First-principles data

(11-20) rhombohedral Cs2K2CdP2 surface [R-3m], 11.5-Å-thick slab by DFT-r2SCAN => EA 1.7 eV
(1 1 0) orthorhombic PbClBr surface [Pnma], 7.8-Å-thick slab by r2SCAN+rVV10 => EA 3.3 eV
In2Al3P3As2 [Imm2] by MACE-MPA-0 (machine-learned potential) => lowest Γ-point phonon frequency excluding acoustic modes (imaginary reported as negative) 54.17 cm^-1
cubic FeAl [Pm-3m], platinum-on-iron substitution (PtFe), 12.5% Pt-doped by DFT-r2SCAN (remark: doubtful: the cells may be in different spin or electronic states, so their differences needn't come from the stated change) => mean density of states in a window of roughly ±0.4 eV centred on EF 0.707 states/eV per atom, spin polarisation of the electronic states near the Fermi level -50.05 %, net spin magnetic moment per cell 10.26 μ_B, largest atomic spin magnetic moment 2.284 μ_B
YTaAl [P4/nmm] by PET-OMAD-S (machine-learned potential) => incompressibility 81 GPa
NiAs-type AlAs [P63/mmc], Ta substituting for Al, 1 in 18 by DFT-PBEsol => mean density of states in a window of roughly ±0.4 eV centred on EF 0.243 states/eV per atom
triclinic Sb2SeTe2 [P-1], neutral antisite antimony on the tellurium sublattice (SbTe) (site 1 of 3), periodic cell with 30 atoms by DFT-PBEsol => calculated maximum gap around the Fermi energy 0.251 eV, calculated energy of the lowest unoccupied state relative to the highest occupied state 0.000 eV [experiment: undoped Sb2SeTe2 (alloy, R-3m): band gap = 0.24 eV (300 K, infrared transmission)]
rhombohedral Hf2ZrC2 [R-3m], scandium-on-zirconium substitution (ScZr), on 1 of 7 sublattice sites by rev-vdW-DF2 (remark: doubtful: it includes the strain energy of another functional's geometry) => substitutional energy 0.7 eV
tetragonal MgV2O4 [I4_1/amd], sodium-on-magnesium substitution (Na_Mg), on 1 of 4 sublattice sites by HSE12 (remark: not the ground state) => net spin magnetic moment per cell 15 μ_B, largest atomic spin magnetic moment 1.648 μ_B
M'-LuTaO4 [P2/c], vanadium-on-tantalum substitution, on 1 of 4 sublattice sites by DFT-r2SCAN => cell length a 5.028 angstrom, b 5.386 angstrom, unit cell dimension c 5.226 angstrom, ⟨dNN⟩ (dopant site, 6-fold coordination) 1.946 angstrom, lattice volume change on a per-atom basis -1.962 %
hexagonal LaAg3In2 [P6_3/mmc] by vdW-DF2 (remark: doubtful) => mean density of states in a window of roughly ±0.4 eV centred on EF 0.396 states/eV per atom
monoclinic AuSn2 [C2/c], aluminum-on-tin substitution (AlSn), on 1 of 16 sublattice sites by r2SCAN+D3(BJ)-ATM => mean density of states in a window of roughly ±0.4 eV centred on EF 0.399 states/eV per atom